YTaS4 [C2/c] by SevenNet-l3i5 (machine-learned potential) => B0 70 GPa
face-centered cubic Pt by vdW-DF-C09 => elastic constant C44 71.62 GPa, VRH Poisson's ratio 0.405, longitudinal wave velocity of the polycrystalline aggregate 4.074 km/s, shear sound speed (polycrystalline) 1.631 km/s, elastic Debye temperature θD 222.4 K [observed: C44 = 76.5 GPa (single crystal, 300 K), Poisson's ratio = 0.38 (293 K), longitudinal speed of sound = 3.96 km/s (polycrystal, 293 K), transverse speed of sound = 1690 m/s (fcc), Debye temperature = 230 K (fcc)]
NaInB2C2 [P-3m1], at 6 GPa by DFT (LDA) => near-Fermi-level density of states (DOS, window half-width ≈ 0.2 eV) 0.212 states/eV per atom
bcc In, -2% uniaxial strain parallel to [111] by DFT (PBE) => near-Fermi-level density of states (DOS, window half-width ≈ 0.2 eV) 0.472 states/eV per atom, average band velocity magnitude at EF 14.51 10⁵ m/s, strain energy Es 0.877 meV per atom, uniaxial stress σ (positive in tension) -0.448 GPa
V5B2Si [I4/mcm], -2% biaxial strain in the (001) plane by DFT (r2SCAN) => a 5.643 Å, length of lattice vector c 10.83 Å, crystallographic density Dx 5.863 g cm⁻³, average distance from each atom to its closest neighbor 2.151 Å, min. V–1NN distance 2.208 Å, distance from vanadium to the furthest atom in its first coordination sphere 2.708 Å [observed: unstrained V5B2Si (T2, I4/mcm): a = 5.81, c = 10.79 Å (X-ray powder diffraction)]
In2Ga2AsSb3 [R3m, rhombohedral] by PET-OMAD-S (machine-learned potential) => elastic constant C44 19.65 GPa, VRH Poisson's ratio 0.294, estimated Vickers hardness (empirical correlation) 3.302 GPa, longitudinal wave velocity of the polycrystalline aggregate 3.661 km/s, shear sound speed (polycrystalline) 1.978 km/s, elastic Debye temperature θD 211.4 K
Hf4TiN5 [I4/mmm, tetragonal], -0.5% equibiaxial strain in (001) by DFT (LDA) => average volume per atom 10.7 Å³/atom
ZrTiN2 [P2/m, monoclinic] by DFT (PBE) => a 5.426 Å, b lattice parameter 3.137 Å, length of lattice vector c 10.40 Å, crystallographic density Dx 6.363 g cm⁻³, average distance from each atom to its closest neighbor 2.190 Å, conventional unit-cell parameter β 99.95 deg
Mn2IrCoGe2 [P-6m2, hexagonal], -2% equibiaxial strain in (0001) by MACE-MPA-0 (machine-learned potential) => strain energy Es 15.23 meV per atom, average in-plane stress (σxx + σyy)/2 (tensile > 0) -9.295 GPa
WMoTe4 [P-3m1, trigonal] by HSE06@PBE => computed Eg (direct) 1.341 eV
GeSiCSn [P3m1, trigonal], +0.8% equibiaxial strain in (0001) by PET-MAD-S 1.6 (machine-learned potential) => average volume per atom 18.7 Å³/atom
YCr2CdO6 [Pm, monoclinic] by PBE+U => a 5.310 Å, b lattice parameter 7.704 Å, length of lattice vector c 5.467 Å, conventional unit-cell parameter β 90.50 deg
ZrAg [Pm-3m, cubic] by DFT (r2SCAN) => crystallographic density Dx 8.208 g cm⁻³, average distance from each atom to its closest neighbor 2.969 Å, a 3.428 Å, minimum distance from Ag to any other atom 2.969 Å
HfVTi2O8 [Cmmm, orthorhombic], -0.8% uniaxial strain parallel to [100] by DFT (PBEsol) => maximum local spin moment 0.864 μB, strain energy Es 0.954 meV per atom, uniaxial stress σ (positive in tension) -3.263 GPa
BiVC2 [P63mc, hexagonal] by PBE0 => computed Eg (direct) 1.448 eV
AlH3 [R-3c, rhombohedral], +2% uniaxial strain parallel to [0001] by HSE06@PBE => computed band gap 3.06 eV [observed: unstrained AlH3 (R-3c): optical gap = 3.72 eV (powder, UV-vis diffuse reflectance absorption edge)]